Formula, Space group, Case, Theory, Remark, Magnetic moment [Bohr magnetons per atom], expt.
CuCl2, -, "ultrathin sheet, ΔL/L_0 = +3% along the in-plane direction orthogonal to a shortest lattice vector, other dimensions clamped", HSE06 hybrid DFT, doubtful, 0.33, -
MnFeNi6, Cmmm, -1.5% biaxial strain in the (001) plane, DFT (PBEsol), -, 1.20, -
CoNi2Cu, R3m, +2.4% uniaxial strain along [11-20], DFT (PBE), -, 0.68, -
SrMnSbF, P4/nmm, "+1.5% biaxial strain in the (001) plane, other dimensions held", r2SCAN meta-GGA, -, 0.00, -
VNb3O8, Cmmm, uniaxially strained by +1.2% along [001], r2SCAN meta-GGA, -, 0.33, -
PtFe2Ru, P4/mmm, -, RPBE, not the ground state, 1.88, -
GaMnSe2I, P2/m, -, PBE+U, -, 0.00, -
WReS3Se, P3m1, -, PBE+D3(BJ), -, 0.09, -
Ir3NdB2, P6/mmm, uniaxially strained by -2.4% along [11-20], DFT-LDA, -, 0.53, -
LiMoP2O8, P21/c, -, WC, -, 0.08, -
MoCrCN, P3m1, -, DFT (PBEsol), -, 0.18, -
antiperovskite ZnFe3C, -, "+1.6% (001) biaxial strain, out-of-plane dimension fixed", DFT (PBEsol), -, 0.82, -
NiFe7B4, Amm2, external pressure of 5 GPa, DFT (PBEsol), -, 1.06, -
NaMnAs, P4/nmm, -, HSEsol, -, 0.00, -
CoRhAs, P-62m, -, DFT (PBEsol), -, 0.38, -
Ca3Mn2O7, Cmc21, +1.5% uniaxial strain along [001], r2SCAN meta-GGA, -, 0.50, -
FePO4-II, -, -, DFT (PBEsol), not the ground state, 0.79, -
Fe5Co3, Im-3m, +3% biaxial strain in the (111) plane, DFT (PBEsol), -, 2.30, -
HfV, P-6m2, -, DFT (PBEsol), -, 0.53, -
cubic pyrochlore Re2Cd2O7, -, -, r2SCAN meta-GGA, -, 0.36, -
CrPb2Se2Te, P3m1, -, r2SCAN meta-GGA, -, 0.55, -
IrCo2, I4/mmm, at the lattice parameters of Co2Cu, r2SCAN meta-GGA, -, 1.40, -
VTiHf2O8, P2/m, under +3% shear between [001] and [010], DFT (PBE), -, 0.08, -
distorted inverse spinel VCuLiO4, -, -4.5% biaxial strain parallel to (010), DFT (PBEsol), -, 0.14, "unstrained VCuLiO4 (Imma): saturation moment per atom 0.1643 μB (single crystal, in a saturating field, along c, 1.3 K, pulsed-field magnetisation)"
Zn2MnLa, P4/mmm, uniaxially strained by -1% along [100], DFT (PBEsol), -, 0.80, -
AlCoFe2, P4/mmm, -, DFT (PBE), -, 1.43, -
Mn3W2Si, P63/mmc, -, DFT (PBE), -, 0.70, -
CoMn, Pm-3m, -1.5% biaxial strain parallel to (111), DFT-LDA, -, 1.94, -
VHf2Se3Te3, P3m1, -, DFT (PBE), -, 0.13, -
AlCo2Ti, P4/mmm, +3% biaxial strain parallel to (110), PBE+D2, -, 0.21, unstrained AlCo2Ti (Fm-3m): saturation moment per atom 0.185 μB
HfRuN2, P4/mmm, -, rSCAN, -, 0.11, -
Mn3LiKO6, C2, -, DFT (PBEsol), -, 0.45, -